Simulation summary

orthorhombic samarium lutetium oxide (SmLuO3) (Pnma) by HSE (remark: 4f levels left out) => calculated lowest direct bandgap 6.17 eV, calculated Eg^SOC 6.04 eV
monoclinic zinc cobalt tantalum oxide (Zn2CoTa2O8) (C2/c) by HSE => calculated lowest direct bandgap 4.29 eV
Ca5Ta4O15 (P-3c1) by r2SCANh => calculated lowest direct bandgap 4.75 eV, calculated Eg^SOC 4.63 eV, density ρ 6.42 g cm⁻³, signed distance to the hull of all other phases (positive above) 60 meV atom⁻¹
tetragonal AgIn5Se4S4 (P-42m) by r2SCAN+rVV10 => calculated lowest direct bandgap 0.81 eV
monoclinic tin sesquioxide (Sn2O3) (P21/c) by HSE => calculated lowest direct bandgap 2.62 eV
rhombohedral tricalcium aluminate (Ca3Al2O6) (R3c) by HSE => calculated lowest direct bandgap 5.62 eV
monoclinic calcium cobalt iridium oxide (Ca2CoIrO6) (P21/c) by HSE => calculated lowest direct bandgap 0.97 eV
tetragonal potassium lithium sulfide (KLiS) (P4/nmm) by HSE => calculated lowest direct bandgap 4.30 eV
monoclinic bismuth indium sulfide (BiIn3S6) (P21/m) by HSE => calculated lowest direct bandgap 2.38 eV
orthorhombic Na3VOS3 (Pnma) by HSE => calculated lowest direct bandgap 2.97 eV
Zn2SeS (P-4m2) by HSE => calculated lowest direct bandgap 2.76 eV, calculated Eg^SOC 2.66 eV
ilmenite-type sodium bismuthate by HSE => calculated lowest direct bandgap 2.74 eV
rhombohedral ordered In1.5Ga0.5O3 (R-3) by r²SCAN => calculated lowest direct bandgap 2.11 eV
zircon (ZrSiO4) by PBE0 => calculated lowest direct bandgap 7.56 eV, calculated Eg^SOC 7.27 eV, density ρ 4.66 g cm⁻³, signed distance to the hull of all other phases (positive above) -22 meV atom⁻¹ [experiment: band gap 7.1 eV (estimate from synchrotron-excited luminescence spectra), density 4.7 g/cm³ (α)]
monoclinic copper magnesium indium selenide (CuMg2InSe4) (Cm) by HSE => calculated lowest direct bandgap 1.04 eV, calculated Eg^SOC 1.02 eV, density ρ 4.39 g cm⁻³, signed distance to the hull of all other phases (positive above) 28 meV atom⁻¹
rhombohedral AlGeO3 (R-3) by HSE => calculated lowest direct bandgap 1.90 eV